Computed values

[HSE06+D3(BJ)] CuO4S (P2_1/m, No. 11), nanosheet, 3L (remark: not the ground state): ionization potential = 9.05 eV
[r²SCAN] Sc4GaN3 (P63/mmc): DOS within ~0.4 eV of EF = 0.214 states/eV per atom
[PBEsol] AlInTe4Zn (I-4, No. 82), Hg-for-In substitution, 1 in every 5 substituted: substitutional energy = 1.06 eV
[SCAN] O9Te4 (R-3, No. 148), Se-for-O substitution (site 2 of 3), 1 in every 18 substituted (remark: doubtful: it includes the strain energy of another functional's geometry): substitutional energy = 3.26 eV
[mTASK] La2O6ScY (R3, No. 146): hole effective mass (harmonic mean over directions) = 1.504 mₑ
[WC] Al2Cu2Pt3Ru (Fmmm, No. 69): calculated energy band gap = 0.00 eV
[r²SCAN] tetragonal Al3Zr: mean atomic volume = 17.2 A^3/atom [observed: volume = 17.28 Å³/atom (diffraction)]
[BLYP] B2 RhZn: calculated energy band gap = 0.00 eV